DFT results

With GAM, we obtain for La₂O₂PSbZn₂ in P4mm, No. 99 (uniaxial [100] strain of -1.5%) a calculated minimum direct band gap of 0.149 eV.

Calculations on PtS₃SeTi in P3m1, No. 156 (biaxially strained by -0.8% in the (0001) plane) with HISS+SOC yield a calculated minimum direct band gap of 1.119 eV.

With LDA (VWN), we obtain for ilmenite-type O₃SiZn in R3̄, No. 148 (at 10 GPa) a calculated minimum direct band gap of 4.636 eV.

Calculations on Ca₂F₆Mg in P3̄1m, No. 162 (under uniaxial strain of +3% in the [0001] direction, other dimensions fixed) with HSE06 hybrid DFT yield a calculated minimum direct band gap of 8.982 eV.

With r2SCAN meta-GGA, we obtain for BeO in Pm3̄n, No. 223 a calculated minimum direct band gap of 5.777 eV. Experiment gives BeO (P63mc) a band gap of 10.4 eV.

Calculations on BaCaO₆Pt₂ in Amm2, No. 38 with DFT (PBEsol) yield a calculated minimum direct band gap of 0.961 eV.

With B3PW91, we obtain for Al₂SSe in P2/m, No. 10 a calculated minimum direct band gap of 2.862 eV.

Calculations on Br₄KPdRb in Pmmm, No. 47 (under +2.25% shear between [001] and [100]) with r2SCANh yield a calculated minimum direct band gap of 2.320 eV.

Calculations on YK2BiSeS3 in Pm with M11 yield a calculated minimum direct band gap of 7.309 eV.

With PBE0, we obtain for BeCaF₄ in I4₁/a, No. 88 (under +1.8% shear between [110] and [001]) a calculated minimum direct band gap of 11.14 eV, an E_strained − E_unstrained of 0.469 meV atom⁻¹ and a shearing stress (τ) of 0.761 GPa.

With DFT (PBEsol), we obtain for ZnBe4SSe4 in I-4m2 a calculated minimum direct band gap of 2.320 eV.

With r2SCAN meta-GGA, we obtain for BBeMg₂N₃ in P6₃/mmc, No. 194 a calculated minimum direct band gap of 3.544 eV.

With HSE06 hybrid DFT, we obtain for Cl₂HK₃ in P3̄m1, No. 164 (uniaxial [112̄0] strain of -1.5%) a calculated minimum direct band gap of 5.303 eV.

With HSE06 hybrid DFT, we obtain for NaPRb₂ in P6₃/mmc, No. 194 (biaxially strained by -1.5% in the (0001) plane) a calculated minimum direct band gap of 0.833 eV, an E_strained − E_unstrained of 1.616 meV atom⁻¹ and an average in-plane stress (tensile positive) of -0.509 GPa.

With HSE06 hybrid DFT, we obtain for AuInZr in F4̄3m, No. 216 (biaxially strained by -2.25% in the (111) plane) a calculated minimum direct band gap of 0.749 eV.

Calculations on InGa2P3 in C222 with r2SCAN meta-GGA yield a calculated minimum direct band gap of 1.584 eV.

Calculations on zinc-blende AlAs ((111) plane strained biaxially by +1%, remaining dimensions unchanged) with HSE06 hybrid DFT yield a calculated minimum direct band gap of 2.658 eV. When unstrained AlAs (zinc blende, F-43m) is measured, the smallest direct gap is 3.03 eV (300 K).

With HSE06 hybrid DFT, we obtain for Mg₂OS in Cmmm, No. 65 (under +1.8% shear between [010] and [100]) a calculated minimum direct band gap of 3.332 eV.

With SCAN, we obtain for BeCd₅S₄Se₂ in Pmm2, No. 25 a calculated minimum direct band gap of 1.468 eV.

Calculations on α-OPb in P4/nmm, No. 129 (uniaxial [100] strain of +0.8%) with CAM-B3LYP yield a calculated minimum direct band gap of 5.916 eV. As measured, unstrained OPb (P4/nmm) has a smallest direct gap of 2.84 eV (300 K, optical absorption).

Calculations on Ge₂Sn₃ in R3m, No. 160 ((0001) plane strained biaxially by +4.5%, remaining dimensions unchanged) with LC-ωPBE yield a calculated minimum direct band gap of 2.971 eV, an E_strained − E_unstrained of 62.25 meV atom⁻¹ and an average in-plane stress (tensile positive) of 7.146 GPa.

With HSE06 hybrid DFT, we obtain for Al₃AsInP₃ in Amm2, No. 38 (at 1 GPa) a calculated minimum direct band gap of 1.780 eV.

Calculations on tetragonal NbO₄Y in I4₁/a, No. 88 (biaxially strained by +1.6% in the (001) plane) with PBE0 yield a calculated minimum direct band gap of 6.313 eV. Measurements on unstrained NbO4Y (monoclinic fergusonite, C2/c) find a band gap of 4.56 eV (powder, 300 K, diffuse reflectance).

Calculations on wurtzite GaN in P63mc with HISS yield a calculated minimum direct band gap of 4.048 eV. Experimentally, it has a band gap of 3.4 eV (wurtzite, at Γ).

With evGW0@r2SCAN, we obtain for Ba₂Nb₂O₇ in C2/m, No. 12 (uniaxial [010] strain of -3%) a calculated minimum direct band gap of 5.930 eV.

With HSE06 hybrid DFT, we obtain for Al₃GaN₄ in C2/m, No. 12 (biaxially strained by -0.5% in the (001) plane) a calculated minimum direct band gap of 5.053 eV. Experimentally, Al0.75Ga0.25N (alloy, wurtzite, P63mc) has a band gap of 5.25 eV (film, 300 K, deep-UV photoluminescence).

With HSE06 hybrid DFT, we obtain for MgPb₄S₅ in R3̄m, No. 166 (at 2 GPa) a calculated minimum direct band gap of 0.959 eV.

With B1WC, we obtain for GaAl2As3 in I-4m2 (at 1 GPa) a calculated minimum direct band gap of 2.123 eV.

With HSE06+D3, we obtain for SeOF2 in P21/m (at 4 GPa) a calculated minimum direct band gap of 5.534 eV.

Calculations on Al₃NP₂ in Imm2, No. 44 with HSE06 hybrid DFT yield a calculated minimum direct band gap of 1.036 eV.

With M05, we obtain for Ca3SiO5 in P-43m a calculated minimum direct band gap of 6.059 eV.

Calculations on Li₆LuP₄Y in C2/m, No. 12 with DFT (PBEsol) (remark: doubtful: the gap is so narrow that the bands may be crossed or inverted) yield a calculated minimum direct band gap of 0.079 eV.